| formula | symmetry | case | observed | method | remark | result |
|---|---|---|---|---|---|---|
| TiSiC2 | P3m1 | -1% biaxial strain in the (0001) plane | - | GGA-PBEsol | - | out-of-plane strain normal to (0001) 0.607 % |
| TaTiSi<sub>4</sub> | F222 | biaxial ε<sub>∥</sub> = -4.5%, (001) plane | - | vdW-DF-C09 | - | computed bandgap 0.0 eV |
| GaTlTe<sub>2</sub> | R-3m | - | GaTlTe2 (I4/mcm): volume 30.48 Å³/atom (diffraction) | PET-OMAD-S (machine-learned potential) | - | volume per atom 28 Å3/atom |
| ordered Si<sub>0.5</sub>Ge<sub>0.125</sub>Sn<sub>0.375</sub> | Cmm2 | biaxial ε<sub>∥</sub> = -0.8%, (001) plane | - | rev-vdW-DF2 | - | density of electronic states g(E) within roughly 0.2 eV on either side of the Fermi level 0.043 states/eV per atom |
| hexagonal TiB<sub>2</sub> | - | at 8 GPa | - | GGA-PBEsol | without LO-TO splitting | highest Γ-point phonon frequency 934 cm^-1 |
| Cu4Al3 | C2/m | +1% biaxial strain in the (001) plane | - | GGA-PBEsol | - | volume per atom 13 Å3/atom |
| Ti<sub>2</sub>WNbO<sub>8</sub> | Pm | biaxial ε<sub>∥</sub> = -1.5%, (001) plane | - | GGA-PBE | - | density of electronic states g(E) within roughly 0.4 eV on either side of the Fermi level 0.399 states/eV per atom |
| simple cubic Sb | - | at 1 GPa | Sb (R-3m) at ambient pressure: bulk modulus 38.3 GPa (298 K) | GGA-PBE | - | K<sub>0</sub> 61 GPa |
| Be | P6<sub>3</sub>/mmc | - | volume 8.11 Å³/atom (diffraction) | revPBE | - | volume per atom 8 Å3/atom |
| ordered Ge<sub>0.9</sub>Si<sub>0.1</sub> | R3m | - | - | GFN1-xTB (tight binding) | - | polycrystalline shear modulus in the Voigt-Reuss-Hill approximation 34.55 GPa; VRH-averaged elastic modulus E 88.87 GPa; elastic constant C<sub>11</sub> 119.6 GPa; elastic constant C<sub>12</sub> 46.63 GPa; elastic constant C<sub>13</sub> 41.72 GPa; elastic constant C<sub>33</sub> 124.4 GPa |
| Zr<sub>2</sub>HfGeO<sub>8</sub> | Cm | - | - | GGA-PBE | - | volume per atom 14 Å3/atom |
| ordered Cd<sub>0.75</sub>Zn<sub>0.25</sub>Se | P-43m | - | - | PET-OMat-S (machine-learned potential) | - | volume per atom 28 Å3/atom |
| CaMg2Bi2 | P-3m1 | +1% biaxial strain in the (0001) plane | - | WC | - | computed direct band gap 0.373 eV |
| ZrGeSiO<sub>6</sub> | P2 | at 5 GPa | - | GGA-PBE | - | distance from germanium to the furthest atom in its first coordination sphere 1.734 Å; ΔV/V<sub>0</sub> -5.259 % |
| RuSi | P63/mmc | - | - | r2SCAN meta-GGA | - | density of electronic states g(E) within roughly 0.2 eV on either side of the Fermi level 0.472 states/eV per atom; Fermi velocity averaged over the Fermi surface 2.369 10⁵ m/s; E − E(P213) 250.7 meV/atom |
| CoFeB<sub>2</sub> | P2<sub>1</sub>/m | under uniaxial strain of +4.5% in the [001] direction | - | GGA-PBEsol | - | net spin moment 0.3 μB/atom |
| Nb3RuN4 | P3m1 | - | - | r2SCAN meta-GGA | - | density of electronic states g(E) within roughly 0.2 eV on either side of the Fermi level 0.391 states/eV per atom |
| Ir | P6<sub>3</sub>/mmc | - | - | r2SCAN meta-GGA | - | density of electronic states g(E) within roughly 0.2 eV on either side of the Fermi level 0.954 states/eV per atom; E − E<sub>fcc</sub> 26.86 meV/atom |
| GeSb<sub>2</sub>Te<sub>4</sub> | R-3m | biaxial ε<sub>∥</sub> = +0.5%, (10-10) plane | unstrained GeSb2Te4 (stable, layered, R-3m): density 6.467 g/cm³ (calculated from lattice parameters); unstrained GeSb2Te4 (trigonal, R-3m): a = 4.25, c = 41 Å | GGA-PBEsol | - | lattice parameter along the a axis 4.231 Å; lattice constant c 39.01 Å; density ρ 6.768 g/cm^3; average nearest-neighbour interatomic distance 2.974 Å; minimum first-shell distance around Sb 3.004 Å; distance from antimony to the furthest atom in its first coordination sphere 3.155 Å |
| MoTaN<sub>2</sub> | P-6m2 | - | - | GGA-PBEsol | - | heat of formation -0.7 eV per atom |
| TiHfPb<sub>2</sub>O<sub>6</sub> | P4mm | - | - | GGA-PBE | doubtful | electron effective mass m* 0.98 m0 |
| Sn<sub>2</sub>TiS<sub>2</sub>Se<sub>4</sub> | P3m1 | under uniaxial strain of -1% in the [11-20] direction | - | DFT-LDA | - | strain energy 0.829 meV/atom; uniaxial stress σ (positive in tension) -1.202 GPa |
| InAl3P4 | R3m | +1.5% biaxial strain in the (10-10) plane | - | PET-MAD-S 1.6+D3(BJ) (machine-learned potential) | - | volume per atom 22 Å3/atom |
| ordered InP<sub>0.5</sub>As<sub>0.5</sub> | P-4m2 | biaxial ε<sub>∥</sub> = +1%, (100) plane | - | GFN1-xTB (tight binding) | - | min. optical phonon freq. at Γ (imag. as negative) 36.89 cm^-1 |
| NiRu<sub>3</sub> | P-6m2 | - | - | WC | - | min. optical phonon freq. at Γ (imag. as negative) 126.9 cm^-1 |
| Zn<sub>2</sub>MgS<sub>3</sub> | P3m1 | - | - | DFT-LDA | - | heat of formation -1.1 eV per atom |
| HfTi3VN5 | R3m | - | - | SevenNet-l3i5 (machine-learned potential) | - | volume per atom 10 Å3/atom |
| HfO2 | Fm-3m | on the lattice of CeO2 | unstrained HfO2 (PbCl2 type, Pnma): bulk modulus 340 GPa | vdW-DF-cx+U | - | K<sub>0</sub> 76 GPa |
| GeO<sub>2</sub> | Ima2 | - | GeO2 (tetragonal, P42/mnm): density 6.239 g/cm³ (298 K) | GGA-PBEsol | - | density ρ 3.017 g/cm^3; average nearest-neighbour interatomic distance 1.745 Å; lattice parameter along the a axis 10.92 Å; lattice constant b 8.300 Å; lattice constant c 5.080 Å; mean Ge-site bond distance (CN = 4) 1.752 Å |
| α-BeCl2 | Ibam | +4.5% uniaxial strain along [001] | - | DFT-LDA | - | electron effective mass m* 0.37 m0 |
| ordered Sc<sub>0.5</sub>Al<sub>0.5</sub>N | P3m1 | - | - | GGA-PBE | - | computed direct band gap 3.319 eV |
| VMnO<sub>3</sub> | R-3 | at 3 GPa | - | GGA-PBEsol | doubtful | density of electronic states g(E) within roughly 0.2 eV on either side of the Fermi level 0.389 states/eV per atom; spin polarization near E<sub>F</sub> -75.83 % |